DFT results

As measured, ZrI4 (P2/c) has a density of 4.793 g/cm³ (monoclinic). Calculations on ZrI4 [P2/c] with PBE+D3(BJ) yield a density of 4.997 g/cm³, a mean distance to the nearest neighbour of 2.779 Å, a lattice constant a of 7.167 Å, a lattice constant b of 8.348 Å, a lattice constant c of 7.013 Å and a β of the conventional cell of 108.4 °.
Calculations on monoclinic CoSb2 [P21/c] with MACE-MPA-0 (machine-learned potential) yield an energy relative to the Pnnm structure of -8.44 meV/atom.
Calculations on Ti2SrBaO6 [Pmm2] with r2SCAN yield a lattice constant a of 3.943 Å, a lattice constant b of 5.616 Å, a lattice constant c of 5.629 Å, a density of 5.551 g/cm³, a mean distance to the nearest neighbour of 2.079 Å and a shortest distance from O to its first shell of neighbours of 1.891 Å.
With PBEsol, we obtain for GaInN2 [R-3m] a volume of 11.0 Å³/atom.
With PBEsol+SOC, we obtain for SnSi3Ge4 [P3m1] (+1% biaxial strain in the (11-20) plane) a density of states within about 0.2 eV of the Fermi level of 0.049 states/eV per atom.
When unstrained CrBr3 (rhombohedral layered, R-3) is measured, the ordered moment is 2.74 μB (for Cr, 6 K, neutron powder diffraction). With vdW-DF-C09, we obtain for CrBr3 [R-3] (-1.5% biaxial strain in the (0001) plane) a hole mass (harmonic mean over directions) of 2.722 m_e and a largest spin moment on one atom of 3.051 μB.
With r2SCAN, we obtain for AlAs [P63/mmc] (at 2 GPa) a density of states within about 0.2 eV of the Fermi level of 0.183 states/eV per atom and a mean Fermi velocity of 6.023 10⁵ m/s.
Calculations on Al4P2AsSb [P-42m] with PBEsol yield an elastic Debye temperature of 398.3 K.
Calculations on Si2GeO6 [C222] (-1% biaxial strain in the (001) plane) with HSE06@PBE yield a calculated band gap of 6.71 eV.
With PBEsol, we obtain for PdCo6 [C2/m] a volume of 11.1 Å³/atom.
Calculations on HgZn3S4 [Pm] with PBE0@PBE yield a calculated smallest direct gap of 2.978 eV.
Experiment gives unstrained BaTiO3 (R3m) a volume of 12.84 Å³/atom (diffraction). Calculations on rhombohedral BaTiO3 [R3m] (-1.2% biaxial strain in the (0001) plane) with PET-OMat-S+D3(BJ) (machine-learned potential) yield a volume of 12.9 Å³/atom.
Calculations on Ge2Si [I-4m2] (+2% biaxial strain in the (001) plane, other dimensions held) with LDA yield a lowest optical phonon at the zone centre (negative if imaginary) of 82.73 cm⁻¹.
Calculations on a 2D slab of Ge2SiP3 (+3% biaxial strain in its plane) with HSE06@PBE yield a calculated band gap of 2.04 eV.
With PBEsol, we obtain for Ni5PtFe2 [Pmmm] a magnetic moment of 1.19 μB/atom.
With LDA (VWN), we obtain for Zn2Ta [Fd-3m] (+1% uniaxial strain along [111]) (remark: doubtful: it includes the strain energy of another functional's geometry) an energy relative to the unstrained cell of 6.233 meV/atom.
With MS2, we obtain for Nb2SrBaO6 [P4/mmm] (at 5 GPa) a density of states within about 0.2 eV of the Fermi level of 0.251 states/eV per atom.
Calculations on Hf2SnBaO6 [Pmm2] (+1.6% biaxial strain in the (001) plane) with PBE0@PBE yield a calculated smallest direct gap of 4.766 eV.
Calculations on WPCl [P-6m2] with PBE+D3(BJ) yield a formation energy of -0.01 eV/atom.
Calculations on Nb6NiZn [Pm-3] with PET-OMat-S (machine-learned potential) yield a shear modulus (Hill average) of 62.99 GPa, a Young's modulus (Hill average) of 167.0 GPa, an elastic constant C11 of 295.8 GPa, an elastic constant C12 of 91.71 GPa and an elastic constant C44 of 45.13 GPa.
With PBE, we obtain for ZnHfO3 [R3c] a calculated smallest direct gap of 3.451 eV.
Calculations on Lu2TaPO8 [Cm] with SevenNet-l3i5 (machine-learned potential) yield a formation energy of -2.85 eV/atom.
Calculations on CuVSSe [Pmm2] (-1% biaxial strain in the (001) plane) with PBEsol yield a lattice constant a of 3.818 Å, a lattice constant b of 3.824 Å, a lattice constant c of 5.328 Å, a density of 4.815 g/cm³, a mean distance to the nearest neighbour of 2.287 Å and a shortest distance from Se to its first shell of neighbours of 2.407 Å.
In experiments on GaAgO2 (3-layer polytype, R-3m), the band gap is 2.5 eV (powder, diffuse reflectance). With PBE0+D4, we obtain for 2H-GaAgO2 [P63/mmc] a calculated band gap of 2.94 eV.
Calculations on SbNbH8 [C2/m] with LDA (remark: doubtful: it includes the strain energy of another functional's geometry) yield a formation energy of 0.36 eV/atom.
Calculations on InCuFeCr [P4mm] with SevenNet-l3i5 (machine-learned potential) (remark: not the ground state) yield an elastic constant C11 of 135.5 GPa, an elastic constant C12 of 144.0 GPa, an elastic constant C13 of 124.7 GPa, an elastic constant C33 of 193.8 GPa and an elastic constant C44 of 79.07 GPa.
Calculations on Zr4C3N [R-3m] (+0.8% biaxial strain in the (10-10) plane) with PBE yield a strain normal to the (10-10) plane of -0.400 %.
Calculations on Ta2Nb [P-3m1] with PET-OMat-S (machine-learned potential) yield a formation energy of 0.00 eV/atom.
Calculations on β-NbNO (+1.5% biaxial strain in the (001) plane) with PBE (remark: doubtful) yield a hole mass (harmonic mean over directions) of 1.171 m_e.
With PBEsol, we obtain for AgNaO [F-43m] a calculated band gap of 0.00 eV.
Calculations on Fe4CaSb12 [Im-3] with PBEsol yield a density of states within about 0.4 eV of the Fermi level of 0.531 states/eV per atom, a spin polarisation near the Fermi level of -54.28 % and a largest spin moment on one atom of 0.528 μB.
Calculations on NbTa4N5 [Amm2] (-2% biaxial strain in the (001) plane) with PBE yield a density of states within about 0.2 eV of the Fermi level of 0.045 states/eV per atom, an energy relative to the unstrained cell of 22.14 meV/atom and a mean in-plane stress, positive in tension of -16.61 GPa.